Computed values

Task: estimate the AM05 result for Ga2AuLa (R-3m) (-3% biaxial strain in the (0001) plane).
Answer: cell volume per atom 20.9 A^3/atom

Q: What does PET-MAD-S 1.6 (machine-learned potential) give for nickel monogermanide (P213)?
A: The cell volume per atom is 12.9 A^3/atom.
Experiment gives NiGe (Pnma) a volume of 13.40 Å³/atom (diffraction).

Q: What does vdW-DF-cx give for AuScSe2 (R-3m)?
A: The cell volume per atom is 25.4 A^3/atom.

Task: estimate the DFT-PBEsol result for Cs2NaLuF6 (Fm-3m).
Answer: cell volume per atom 17.9 A^3/atom

Task: estimate the DFT-PBEsol result for BeCu2PbSe4 (I-42m).
Answer: cell volume per atom 21.7 A^3/atom

Task: estimate the vdW-DF3-opt1 result for AlLaZnIn2 (I4mm).
Answer: cell volume per atom 22.7 A^3/atom

Q: What does rVV10 give for W2Se3Te (P3m1)?
A: The cell volume per atom is 22.6 A^3/atom.

Q: What does DFT (LDA) give for ilmenite-type VCuO3 (R-3)?
A: The cell volume per atom is 9.5 A^3/atom.

Q: What does DFT-PBEsol give for TaVGe4 (C2/m) (at 10 GPa)?
A: The cell volume per atom is 14.3 A^3/atom.

Task: estimate the rev-vdW-DF2 result for V2Cu (Fmmm).
Answer: cell volume per atom 12.7 A^3/atom

Task: estimate the DFT-r2SCAN result for VTiTa2C4 (Pmm2).
Answer: cell volume per atom 10.8 A^3/atom

Task: estimate the PET-MAD-S 1.6 (machine-learned potential) result for Nb3VC2P2 (P3m1).
Answer: cell volume per atom 13.0 A^3/atom